DFT results

Q: What does PET-OMat-S (machine-learned potential) give for calcite lutetium borate?
A: The cell volume per atom is 11.3 Å³ per atom.
When it is measured, the volume is 11.31 Å³/atom (diffraction).